Relaxed structures from a DFT study of interstitial Cu in La2O3 (Ia-3)

They can include metastable forms and reference structures, such as a clean host or a free molecule. Learned potentials proposed many of the starting structures, and made any amorphous part.

A periodic cell (CuLa32O48, charge +2, atomic moments summing to 0.9 μB), relaxed in r2SCAN with forces of up to 0.13 eV/Å left:
81
Lattice="0 0 -11.3787 0 11.3787 0 11.3787 0 0" pbc="T T T"
La 8.478 2.533 -11.361
La 11.375 5.615 -11.354
La 5.692 5.691 -11.373
La 5.706 11.337 -11.353
La 0.076 0.044 -11.251
O 1.586 7.128 -10.253
O 4.125 1.437 -10.226
O 7.303 4.194 -10.24
O 9.825 9.918 -10.233
O 10.176 1.615 -9.964
O 1.191 4.078 -9.916
O 6.866 7.267 -9.917
O 4.5 9.728 -9.941
O 7.142 1.151 -9.8
O 4.251 4.532 -9.774
O 9.921 6.821 -9.8
O 1.49 10.177 -9.805
La 5.683 2.837 -8.852
La 11.377 8.488 -8.887
La 8.831 11.346 -8.57
La 3.202 11.359 -8.555
La 2.53 5.684 -8.543
La 8.206 5.678 -8.537
La 11.375 2.852 -8.245
La 5.68 8.503 -8.214
O 1.472 1.152 -7.342
O 9.919 4.501 -7.304
O 7.141 10.181 -7.301
O 4.517 1.575 -7.162
O 6.861 4.091 -7.159
O 4.193 6.87 -7.227
O 1.177 7.273 -7.152
O 10.201 9.752 -7.18
O 9.8 1.424 -6.899
O 1.588 4.201 -6.872
O 7.275 7.144 -6.855
O 4.059 9.91 -6.824
La 0.028 11.357 -5.881
La 11.373 5.639 -5.75
La 2.849 2.5 -5.716
La 8.542 3.137 -5.712
La 5.691 5.665 -5.7
La 2.851 8.184 -5.691
La 8.521 8.817 -5.721
La 5.7 11.366 -5.732
O 7.267 1.439 -4.559
O 4.111 4.192 -4.544
O 9.783 7.108 -4.524
O 10.238 4.075 -4.256
O 6.858 9.764 -4.251
O 1.362 9.996 -4.294
O 1.137 1.496 -4.223
O 4.515 7.262 -4.241
O 4.264 1.165 -4.14
O 7.157 4.5 -4.131
O 1.487 6.769 -4.144
O 9.934 10.236 -4.104
La 5.715 2.847 -3.195
La 0.001 8.244 -3.172
Cu 11.282 11.002 -2.944
La 8.095 11.334 -2.873
La 2.695 0.057 -2.811
La 8.836 5.604 -2.848
La 3.214 5.654 -2.848
La 0.073 2.874 -2.566
La 5.703 8.48 -2.521
O 10.186 0.821 -1.893
O 1.482 4.54 -1.595
O 7.163 6.813 -1.587
O 4.239 10.172 -1.569
O 6.887 1.545 -1.474
O 4.567 4.094 -1.472
O 10.222 7.163 -1.453
O 0.988 9.95 -1.543
O 1.679 1.48 -1.177
O 9.808 4.101 -1.203
O 4.105 7.146 -1.157
O 7.257 9.874 -1.164
La 2.89 3.173 -0.002
La 8.551 8.183 -0.007
La 2.838 8.841 -0.02

A periodic cell (CuLa32O48, charge +1), relaxed in r2SCAN with forces of up to 0.15 eV/Å left:
81
Lattice="0 0 -11.3787 0 11.3787 0 11.3787 0 0" pbc="T T T"
O 4.111 1.467 -10.241
O 7.253 4.217 -10.242
O 1.627 7.185 -10.242
O 9.795 9.925 -10.235
O 10.232 1.577 -9.929
O 1.121 4.141 -9.902
O 6.841 7.262 -9.924
O 4.553 9.805 -9.926
O 7.154 1.162 -9.81
O 4.227 4.508 -9.826
O 1.5 10.283 -9.844
O 9.967 6.857 -9.747
La 5.68 2.822 -8.886
La 0.04 8.683 -8.911
La 2.552 5.657 -8.563
La 8.068 5.683 -8.555
La 3.2 0.008 -8.549
La 8.848 0.01 -8.541
Cu 10.919 5.949 -8.299
La 0.038 2.78 -8.221
La 5.673 8.542 -8.206
O 1.474 1.123 -7.279
O 9.97 4.57 -7.307
O 4.181 6.865 -7.278
O 0.947 7.089 -7.266
O 7.161 10.198 -7.288
O 4.559 1.559 -7.166
O 6.831 4.115 -7.173
O 10.244 9.829 -7.169
O 9.797 1.493 -6.873
O 1.626 4.177 -6.851
O 7.237 7.144 -6.857
O 4.087 9.896 -6.849
La 11.371 0.014 -5.675
La 2.876 2.491 -5.7
La 8.51 3.172 -5.707
La 5.664 5.692 -5.69
La 2.818 8.193 -5.715
La 8.572 8.823 -5.719
La 5.706 11.35 -5.689
La 0.081 5.577 -5.518
O 7.293 1.466 -4.558
O 1.588 9.904 -4.564
O 4.102 4.227 -4.529
O 9.823 7.105 -4.52
O 4.489 7.317 -4.27
O 6.896 9.767 -4.253
O 1.177 1.59 -4.233
O 10.173 4.038 -4.212
O 4.254 1.144 -4.11
O 7.134 4.536 -4.123
O 1.489 6.865 -4.1
O 9.924 10.199 -4.117
La 5.698 2.829 -3.185
La -0.001 8.544 -3.177
La 2.533 11.367 -2.868
La 8.217 11.374 -2.869
La 3.198 5.691 -2.849
La 8.842 5.679 -2.837
La 0.004 2.822 -2.516
La 5.698 8.545 -2.548
O 9.922 1.159 -1.607
O 1.473 4.53 -1.614
O 7.145 6.856 -1.595
O 4.252 10.222 -1.614
O 6.875 1.588 -1.48
O 4.518 4.087 -1.474
O 10.198 7.301 -1.461
O 1.175 9.793 -1.484
O 1.603 1.462 -1.18
O 9.812 4.238 -1.159
O 4.119 7.151 -1.187
O 7.3 9.905 -1.177
La 0.047 5.716 -0.067
La 0.008 0.016 -0.044
La 5.705 0.004 -0.029
La 8.549 2.52 -0.008
La 2.851 3.159 -0.022
La 5.682 5.682 -0.033
La 8.521 8.217 -0.015
La 2.875 8.874 -0.025

A periodic cell (CuLa32O48, charge +1), relaxed in r2SCAN with forces of up to 0.14 eV/Å left:
81
Lattice="0 0 -11.3787 0 11.3787 0 11.3787 0 0" pbc="T T T"
La 8.536 2.505 -11.374
La 2.818 3.154 -11.374
O 4.124 1.462 -10.225
O 7.274 4.209 -10.236
O 1.575 7.157 -10.221
O 9.734 9.868 -10.242
O 1.133 4.12 -9.919
O 6.815 7.263 -9.917
O 4.532 9.809 -9.913
O 7.164 1.183 -9.81
O 10.371 1.422 -9.82
O 4.202 4.523 -9.796
O 9.875 6.794 -9.814
O 1.393 10.226 -9.754
La 5.686 2.871 -8.882
La 11.329 8.422 -8.885
La 3.288 0 -8.535
La 8.816 0.004 -8.539
La 2.51 5.691 -8.532
La 8.158 5.688 -8.535
Cu 0.433 11.34 -8.496
La 11.333 2.94 -8.19
La 5.685 8.515 -8.194
O 1.395 1.144 -7.305
O 9.881 4.578 -7.264
O 4.204 6.862 -7.271
O 10.388 9.97 -7.259
O 7.171 10.197 -7.26
O 4.533 1.574 -7.162
O 6.812 4.118 -7.155
O 1.128 7.257 -7.151
O 1.576 4.217 -6.852
O 9.734 1.511 -6.828
O 7.271 7.173 -6.836
O 4.128 9.92 -6.843
La 2.858 2.531 -5.692
La 8.503 3.195 -5.686
La 5.666 5.707 -5.681
La 11.365 5.686 -5.672
La 2.809 8.232 -5.698
La 8.539 8.872 -5.696
La 5.699 11.376 -5.674
La 11.315 0.08 -5.567
O 7.256 1.465 -4.513
O 4.079 4.219 -4.537
O 9.776 7.163 -4.545
O 1.555 9.949 -4.519
O 6.873 9.76 -4.252
O 1.191 1.636 -4.217
O 10.199 4.106 -4.217
O 4.488 7.288 -4.237
O 4.229 1.162 -4.111
O 7.117 4.539 -4.095
O 1.447 6.857 -4.106
O 9.886 10.213 -4.098
La 5.673 2.858 -3.158
La 11.371 8.519 -3.178
La 2.53 0.003 -2.841
La 8.172 0.001 -2.843
La 3.158 5.692 -2.847
La 8.841 5.69 -2.848
La 11.371 2.862 -2.513
La 5.673 8.521 -2.535
O 9.891 1.165 -1.594
O 1.448 4.525 -1.588
O 7.117 6.84 -1.597
O 4.229 10.216 -1.581
O 4.492 4.1 -1.46
O 10.198 7.271 -1.478
O 1.187 9.747 -1.469
O 6.872 1.619 -1.444
O 1.555 1.437 -1.166
O 4.08 7.161 -1.155
O 7.253 9.915 -1.18
O 9.775 4.215 -1.149
La 11.318 11.307 -0.107
La 5.697 0.008 -0.021
La 5.666 5.674 -0.007
La 11.364 5.69 -0.023
La 8.503 8.187 -0.011
La 2.857 8.847 -0.002

A periodic cell (CuLa32O48, atomic moments summing to 0.6 μB), relaxed in r2SCAN with forces of up to 0.17 eV/Å left:
81
Lattice="0 0 -11.3787 0 11.3787 0 11.3787 0 0" pbc="T T T"
La 5.764 0.039 -11.373
La 8.588 2.578 -11.354
O 4.126 1.475 -10.247
O 7.282 4.265 -10.209
O 1.615 7.18 -10.235
O 9.804 9.919 -10.219
O 4.544 9.819 -9.962
O 10.259 1.585 -9.906
O 1.18 4.124 -9.938
O 6.858 7.286 -9.931
O 7.164 1.186 -9.786
O 4.228 4.546 -9.812
O 9.947 6.863 -9.798
O 1.478 10.232 -9.813
La 5.691 2.873 -8.884
La 0.019 8.553 -8.872
La 3.184 0.018 -8.563
La 8.883 0.015 -8.558
La 2.529 5.708 -8.547
La 8.221 5.716 -8.541
La 0.024 2.865 -8.224
La 5.689 8.544 -8.239
O 1.47 1.174 -7.296
O 9.945 4.555 -7.302
O 4.231 6.87 -7.288
O 7.162 10.226 -7.325
O 4.531 1.615 -7.173
O 6.854 4.127 -7.174
O 1.183 7.297 -7.16
O 10.224 9.811 -7.18
O 9.793 1.492 -6.885
O 1.608 4.242 -6.862
O 7.266 7.164 -6.872
O 4.123 9.942 -6.881
La 5.753 0.037 -5.781
La 11.341 0.018 -5.731
La 2.835 2.525 -5.71
La 8.55 3.216 -5.72
La 0.017 5.705 -5.704
La 5.688 5.696 -5.712
La 2.861 8.235 -5.696
La 8.539 8.867 -5.717
O 7.325 1.509 -4.602
O 9.795 7.161 -4.557
O 1.527 9.919 -4.577
O 4.111 4.221 -4.54
O 1.105 1.61 -4.254
O 6.852 9.742 -4.295
O 10.228 4.133 -4.244
O 4.542 7.275 -4.237
O 4.145 1.127 -4.144
O 7.162 4.562 -4.12
O 1.474 6.868 -4.125
O 9.897 10.234 -4.132
La 5.74 2.884 -3.174
La 11.346 8.533 -3.21
La 2.308 0.007 -2.868
Cu 5.114 0.006 -2.876
La 3.182 5.7 -2.865
La 8.882 5.704 -2.864
La 8.172 0.04 -2.848
La 11.36 2.883 -2.521
La 5.739 8.496 -2.54
O 4.145 10.205 -1.656
O 9.931 1.19 -1.59
O 1.479 4.549 -1.601
O 7.169 6.839 -1.595
O 4.54 4.124 -1.488
O 10.227 7.283 -1.482
O 1.104 9.794 -1.478
O 6.964 1.78 -1.402
O 1.546 1.491 -1.158
O 9.82 4.27 -1.17
O 4.12 7.169 -1.178
O 7.327 9.917 -1.122
La 11.352 0.011 -0.002
La 2.859 3.181 -0.03
La 0.029 5.72 -0.02
La 5.695 5.697 -0.009
La 8.555 8.208 -0.005
La 2.843 8.886 -0.03

A periodic cell (CuLa32O48, atomic moments summing to 0.5 μB), relaxed in r2SCAN with forces of up to 0.19 eV/Å left:
81
Lattice="0 0 -11.3787 0 11.3787 0 11.3787 0 0" pbc="T T T"
La 2.999 3.193 -11.372
La 5.721 5.705 -11.359
La 8.528 8.18 -11.357
La 2.865 8.825 -11.339
La 5.733 11.344 -11.35
Cu 0.534 2.318 -10.695
O 4.228 1.474 -10.257
O 7.287 4.23 -10.195
O 1.604 7.099 -10.187
O 9.736 9.867 -10.134
O 10.193 1.631 -9.925
O 1.112 4.086 -9.937
O 6.848 7.28 -9.892
O 4.513 9.804 -9.9
O 7.192 1.151 -9.765
O 4.243 4.526 -9.772
O 9.921 6.817 -9.79
O 1.432 10.086 -9.775
La 5.72 2.827 -8.837
La 11.368 8.477 -8.81
La 3.073 0.082 -8.615
La 2.517 5.666 -8.507
La 8.22 5.684 -8.508
La 8.87 11.373 -8.488
La 5.666 8.551 -8.191
La 0.031 2.795 -8.037
O 4.213 6.843 -7.275
O 7.15 10.223 -7.269
O 4.504 1.59 -7.156
O 9.916 4.538 -7.226
O 1.469 1.104 -7.116
O 6.858 4.103 -7.135
O 1.172 7.242 -7.124
O 10.221 9.773 -7.103
O 4.067 9.934 -6.872
O 9.8 1.447 -6.793
O 1.597 4.2 -6.808
O 7.267 7.153 -6.839
La 8.526 3.179 -5.665
La 0.003 5.681 -5.653
La 5.691 5.689 -5.687
La 2.852 8.223 -5.685
La 8.522 8.848 -5.67
La 5.656 11.365 -5.701
La 2.858 2.485 -5.634
La 11.376 11.343 -5.615
O 7.261 1.456 -4.539
O 4.12 4.219 -4.516
O 9.798 7.142 -4.515
O 1.618 9.923 -4.465
O 10.213 4.098 -4.208
O 4.533 7.282 -4.232
O 6.83 9.784 -4.233
O 4.218 1.134 -4.067
O 1.168 1.562 -4.146
O 7.155 4.529 -4.098
O 1.476 6.848 -4.096
O 9.913 10.177 -4.059
La 5.71 2.83 -3.177
La 0.015 8.503 -3.16
La 2.511 0.002 -2.783
La 3.191 5.691 -2.839
La 8.855 5.691 -2.838
La 8.193 11.37 -2.848
La 11.366 2.846 -2.487
La 5.687 8.537 -2.509
O 9.882 1.137 -1.593
O 1.502 4.539 -1.593
O 7.154 6.849 -1.574
O 4.234 10.216 -1.557
O 6.839 1.569 -1.455
O 4.614 4.129 -1.476
O 10.222 7.282 -1.45
O 1.2 9.753 -1.451
O 9.78 4.238 -1.161
O 7.301 9.892 -1.163
O 4.122 7.144 -1.146
O 1.463 1.518 -1.037
La 8.517 2.519 -0.007
La 0.014 5.692 -0.01
La 11.309 11.186 -0.007

A periodic cell (CuLa32O48, charge -2, atomic moments summing to 0.4 μB), relaxed in r2SCAN:
81
Lattice="0 0 -11.3787 0 11.3787 0 11.3787 0 0" pbc="T T T"
O 4.114 1.483 -10.242
O 7.282 4.25 -10.247
O 1.591 7.167 -10.233
O 9.793 9.917 -10.232
O 10.191 1.592 -9.956
O 1.159 4.136 -9.968
O 6.877 7.275 -9.951
O 4.551 9.799 -9.957
O 7.152 1.165 -9.808
O 4.228 4.541 -9.815
O 9.931 6.854 -9.802
O 1.467 10.226 -9.81
La 5.692 2.849 -8.885
La 0.022 8.551 -8.856
La 2.506 5.67 -8.552
La 3.14 0.01 -8.497
La 8.853 0.011 -8.538
La 8.213 5.703 -8.548
La 11.336 2.904 -8.269
La 5.708 8.539 -8.227
O 1.397 1.358 -7.526
O 9.881 4.572 -7.257
O 4.241 6.769 -7.307
O 7.162 10.232 -7.28
O 4.611 1.653 -7.168
O 6.879 4.102 -7.187
O 1.126 7.221 -7.183
O 10.211 9.805 -7.181
O 4.188 9.716 -6.976
O 9.777 1.479 -6.894
O 1.569 4.257 -6.866
O 7.301 7.162 -6.874
La 0.066 0.02 -5.759
La 2.849 2.473 -5.699
La 8.535 3.159 -5.705
La 5.707 5.662 -5.718
La 11.367 5.665 -5.689
La 2.852 8.059 -5.698
La 8.543 8.9 -5.702
Cu 2.876 10.779 -5.676
La 5.643 0.015 -5.645
O 7.291 1.479 -4.508
O 4.124 4.261 -4.549
O 9.776 7.159 -4.535
O 1.467 9.715 -4.47
O 1.075 1.65 -4.24
O 10.193 4.105 -4.223
O 7.193 4.573 -4.156
O 4.57 7.209 -4.227
O 6.88 9.805 -4.229
O 1.454 6.77 -4.101
O 9.907 10.234 -4.12
O 4.272 1.383 -3.859
La 11.359 8.539 -3.183
La 5.735 2.907 -3.134
La 2.556 0.003 -2.908
La 8.22 0.012 -2.863
La 3.187 5.668 -2.858
La 8.854 5.705 -2.861
La 5.654 8.57 -2.564
La 0 2.846 -2.519
O 9.92 1.163 -1.591
O 1.464 4.537 -1.593
O 7.135 6.862 -1.612
O 4.22 10.233 -1.573
O 10.191 7.274 -1.457
O 6.88 1.596 -1.445
O 4.535 4.141 -1.438
O 1.141 9.792 -1.447
O 1.575 1.483 -1.157
O 9.784 4.247 -1.163
O 4.092 7.174 -1.178
O 7.273 9.921 -1.179
La 0.015 0.013 -0.011
La 5.677 0.013 -0.013
La 8.534 2.525 -0.012
La 2.846 3.168 -0.015
La 0.008 5.717 -0.026
La 5.681 5.725 -0.008
La 8.53 8.222 -0.018
La 2.847 8.891 -0.011

A periodic cell (CuLa32O48, charge -3), relaxed in r2SCAN with forces of up to 0.10 eV/Å left:
81
Lattice="0 0 -11.3787 0 11.3787 0 11.3787 0 0" pbc="T T T"
La 5.699 5.665 -11.338
O 4.084 1.451 -10.186
O 7.295 4.193 -10.172
O 1.636 7.11 -10.211
O 9.805 9.864 -10.178
O 10.213 1.546 -9.945
O 1.216 4.047 -9.915
O 6.839 7.252 -9.88
O 4.492 9.771 -9.911
O 7.147 1.153 -9.767
O 4.233 4.47 -9.765
O 9.952 6.808 -9.785
O 1.454 10.178 -9.818
La 0.021 8.492 -8.856
La 5.7 2.834 -8.831
La 3.148 11.363 -8.551
La 2.57 5.665 -8.531
La 8.227 5.691 -8.532
La 8.874 11.333 -8.545
La 0.019 2.816 -8.251
La 5.702 8.531 -8.224
O 1.486 1.181 -7.319
O 9.954 4.496 -7.312
O 4.264 6.848 -7.264
O 7.147 10.217 -7.296
O 4.503 1.603 -7.168
O 1.23 7.254 -7.167
O 10.264 9.771 -7.2
O 6.886 4.096 -7.135
O 9.806 1.454 -6.908
O 1.637 4.196 -6.896
O 7.295 7.159 -6.898
O 4.084 9.917 -6.87
La 5.7 0.026 -5.704
La 2.868 2.536 -5.699
La 8.571 3.14 -5.698
La 0.063 5.659 -5.697
La 2.869 8.19 -5.671
La 8.499 8.838 -5.652
La 0.023 11.36 -5.743
La 5.779 5.741 -5.623
O 10.004 7.159 -4.773
O 7.29 1.483 -4.565
O 1.616 9.913 -4.554
O 4.136 4.229 -4.516
O 1.191 1.596 -4.254
O 10.254 4.068 -4.25
O 9.901 10.437 -4.307
O 4.504 7.256 -4.205
O 6.631 9.964 -4.21
O 4.231 1.192 -4.109
O 7.197 4.465 -4.106
O 1.521 6.801 -4.108
La 5.73 2.83 -3.174
La 11.36 8.561 -3.178
La 8.877 5.707 -2.902
La 2.546 11.361 -2.869
La 3.178 5.666 -2.832
Cu 8.561 8.518 -2.842
La 8.226 11.318 -2.804
La 11.373 2.816 -2.529
La 5.75 8.463 -2.528
O 9.905 1.184 -1.597
O 1.489 4.457 -1.594
O 4.204 10.227 -1.592
O 6.849 1.58 -1.451
O 10.467 7.058 -1.499
O 1.222 9.767 -1.498
O 4.531 4.051 -1.449
O 7.196 6.594 -1.401
O 1.585 1.419 -1.186
O 9.809 4.165 -1.139
O 4.109 7.113 -1.148
O 7.098 9.865 -0.934
La 11.318 11.281 -0.082
La 8.533 2.506 -0.004
La 2.852 3.113 -0.004
La 0.019 5.622 -0.001
La 8.601 8.185 -0.045
La 2.856 8.836 -0.031
La 5.661 11.365 -0.005

A periodic cell (CuLa32O48, charge -3), relaxed in r2SCAN with forces of up to 0.18 eV/Å left:
81
Lattice="0 0 -11.3787 0 11.3787 0 11.3787 0 0" pbc="T T T"
La 2.847 8.855 -11.358
La 8.475 8.218 -11.325
La 5.762 11.306 -11.303
O 9.986 9.896 -10.443
O 4.117 1.437 -10.191
O 7.285 4.19 -10.233
O 1.602 7.131 -10.234
O 9.894 6.622 -9.988
O 10.234 1.595 -9.934
O 1.177 4.068 -9.936
O 6.609 7.074 -9.89
O 4.478 9.788 -9.89
O 7.176 1.21 -9.791
O 4.218 4.476 -9.794
O 1.496 10.239 -9.79
La 5.707 2.834 -8.859
La 11.329 8.475 -8.843
La 8.853 11.32 -8.595
La 3.159 0.001 -8.517
La 2.531 5.685 -8.548
La 8.215 5.744 -8.471
Cu 8.535 8.532 -8.533
La 11.359 2.849 -8.21
La 5.739 8.592 -8.223
O 1.47 1.21 -7.272
O 9.892 4.474 -7.279
O 4.194 6.827 -7.275
O 1.212 7.28 -7.178
O 10.459 9.991 -7.175
O 4.512 1.618 -7.129
O 6.833 4.09 -7.135
O 7.174 10.445 -7.078
O 1.566 4.25 -6.875
O 9.784 1.495 -6.833
O 4.087 9.935 -6.831
O 7.082 7.17 -6.624
La 11.297 5.769 -5.772
La 0.001 0.053 -5.674
La 2.836 2.553 -5.688
La 8.516 3.163 -5.687
La 5.642 5.677 -5.684
La 2.841 8.211 -5.708
La 8.592 8.848 -5.741
La 5.678 0.001 -5.641
O 7.278 1.468 -4.479
O 4.063 4.214 -4.487
O 9.784 7.179 -4.48
O 1.615 9.935 -4.513
O 1.202 1.627 -4.213
O 10.192 4.121 -4.249
O 4.482 7.277 -4.217
O 6.829 9.785 -4.192
O 4.211 1.198 -4.063
O 7.13 4.513 -4.067
O 1.439 6.87 -4.122
O 9.932 10.236 -4.09
La 11.376 8.547 -3.16
La 5.686 2.833 -3.141
La 3.135 5.689 -2.855
La 8.858 5.712 -2.851
La 2.553 11.377 -2.832
La 8.209 11.354 -2.835
La 0.004 2.857 -2.549
La 5.688 8.515 -2.527
O 9.941 1.174 -1.622
O 1.477 4.49 -1.623
O 7.136 6.831 -1.596
O 4.248 10.194 -1.568
O 4.487 4.06 -1.476
O 10.237 7.281 -1.492
O 1.206 9.787 -1.472
O 6.876 1.568 -1.442
O 1.625 1.474 -1.201
O 9.791 4.218 -1.208
O 4.073 7.13 -1.173
O 7.279 9.888 -1.206
La 0.048 0.009 -0.004
La 8.551 2.522 -0.003
La 2.853 3.135 -0.002
La 5.688 5.632 -0.014
La 0.012 5.687 -0.045

A periodic cell (CuLa32O48, charge -2, atomic moments summing to 0.4 μB), relaxed in r2SCAN with forces of up to 0.16 eV/Å left:
81
Lattice="0 0 -11.3787 0 11.3787 0 11.3787 0 0" pbc="T T T"
La 2.812 3.148 -11.355
La 5.646 5.699 -11.369
La 11.363 5.688 -11.366
La 11.356 0.056 -11.313
O 4.153 1.479 -10.254
O 9.72 9.914 -10.306
O 7.234 4.265 -10.227
O 1.577 7.127 -10.237
O 9.999 1.838 -9.975
O 1.144 4.116 -9.909
O 6.833 7.268 -9.913
O 4.602 9.777 -9.924
O 1.653 10.129 -9.904
O 7.119 1.156 -9.812
O 4.201 4.524 -9.784
O 9.891 6.836 -9.803
La 5.707 2.842 -8.879
La 11.369 8.594 -8.826
La 8.916 0.001 -8.533
La 2.482 5.692 -8.535
La 8.203 5.687 -8.533
Cu 0.588 11.377 -8.532
La 3.306 11.376 -8.533
La 11.364 2.787 -8.244
La 5.703 8.534 -8.192
O 9.892 4.542 -7.265
O 4.202 6.852 -7.282
O 7.119 10.222 -7.26
O 1.654 1.261 -7.174
O 6.828 4.111 -7.156
O 1.137 7.258 -7.161
O 4.599 1.604 -7.146
O 9.997 9.54 -7.097
O 9.72 1.465 -6.762
O 1.578 4.255 -6.833
O 7.235 7.115 -6.845
O 4.159 9.902 -6.81
La 11.36 11.317 -5.76
La 5.713 0.016 -5.683
La 2.834 2.521 -5.669
La 8.52 3.19 -5.691
La 5.652 5.681 -5.697
La 11.36 5.688 -5.701
La 2.807 8.235 -5.723
La 8.461 8.814 -5.641
O 7.271 1.482 -4.503
O 4.092 4.251 -4.509
O 9.778 7.124 -4.504
O 1.571 9.907 -4.507
O 1.14 1.576 -4.218
O 10.208 4.104 -4.227
O 4.513 7.287 -4.243
O 6.792 9.831 -4.185
O 4.214 1.164 -4.088
O 7.123 4.543 -4.094
O 1.452 6.853 -4.108
O 9.896 10.19 -4.091
La 5.662 2.845 -3.175
La 11.361 8.541 -3.165
La 2.475 0.002 -2.841
La 3.151 5.69 -2.848
La 8.851 5.692 -2.848
La 8.211 11.375 -2.843
La 11.368 2.839 -2.526
La 5.668 8.531 -2.518
O 9.895 1.193 -1.606
O 1.453 4.531 -1.585
O 7.124 6.833 -1.591
O 4.216 10.212 -1.604
O 6.792 1.55 -1.508
O 4.516 4.097 -1.451
O 10.211 7.27 -1.462
O 1.141 9.798 -1.474
O 1.568 1.473 -1.176
O 9.777 4.255 -1.189
O 4.092 7.131 -1.186
O 7.266 9.898 -1.183
La 8.461 2.562 -0.049
La 8.524 8.192 -0.004
La 2.836 8.859 -0.018
La 5.709 11.369 -0.009

A periodic cell (CuLa32O48, atomic moments summing to 0.7 μB), relaxed in r2SCAN:
81
Lattice="0 0 -11.3787 0 11.3787 0 11.3787 0 0" pbc="T T T"
La 5.698 11.367 -11.369
O 9.835 9.922 -10.257
O 4.108 1.457 -10.219
O 7.267 4.208 -10.225
O 1.599 7.15 -10.218
O 10.217 1.596 -9.915
O 1.163 4.103 -9.919
O 6.814 7.232 -9.925
O 4.525 9.793 -9.911
O 7.154 1.162 -9.795
O 4.228 4.52 -9.795
O 9.922 6.817 -9.831
O 1.481 10.226 -9.8
La 5.682 2.833 -8.864
La 0.053 8.534 -8.866
Cu 8.546 8.513 -8.561
La 3.168 0.009 -8.531
La 8.866 0.042 -8.532
La 8.197 5.635 -8.531
La 2.522 5.678 -8.534
La 0.005 2.85 -8.202
La 5.647 8.538 -8.197
O 1.463 1.168 -7.27
O 9.91 4.522 -7.272
O 4.211 6.843 -7.27
O 1.167 7.271 -7.155
O 7.139 10.263 -7.225
O 4.523 1.586 -7.146
O 6.848 4.088 -7.15
O 10.263 9.839 -7.142
O 9.797 1.478 -6.841
O 1.581 4.23 -6.848
O 7.229 7.139 -6.808
O 4.09 9.915 -6.848
La 0.001 0.011 -5.682
La 5.682 0 -5.675
La 2.843 2.521 -5.682
La 8.532 3.165 -5.678
La 5.676 5.684 -5.686
La 11.368 5.698 -5.699
La 2.836 8.203 -5.682
La 8.536 8.868 -5.65
O 7.27 1.462 -4.518
O 4.098 4.225 -4.52
O 9.794 7.155 -4.524
O 1.587 9.919 -4.523
O 1.166 1.591 -4.223
O 10.218 4.107 -4.23
O 4.519 7.271 -4.225
O 6.843 9.795 -4.21
O 4.224 1.168 -4.095
O 7.147 4.523 -4.102
O 1.458 6.847 -4.108
O 9.915 10.217 -4.09
La 5.684 2.844 -3.164
La 0.009 8.534 -3.17
La 8.865 5.68 -2.854
La 2.52 0.005 -2.843
La 8.202 0.005 -2.838
La 3.166 5.683 -2.843
La 0.003 2.844 -2.519
La 5.678 8.532 -2.522
O 9.918 1.164 -1.586
O 1.461 4.524 -1.586
O 7.15 6.848 -1.601
O 4.23 10.218 -1.581
O 6.848 1.579 -1.457
O 4.522 4.1 -1.461
O 10.226 7.267 -1.481
O 1.169 9.794 -1.462
O 1.589 1.463 -1.165
O 9.794 4.226 -1.166
O 4.103 7.147 -1.165
O 7.272 9.91 -1.168
La 8.532 8.198 -0.056
La 0.01 0.004 -0.001
La 8.534 2.518 -0.007
La 2.843 3.168 -0.002
La 0.003 5.687 -0.008
La 5.688 5.68 -0.004
La 2.854 8.864 -0.006
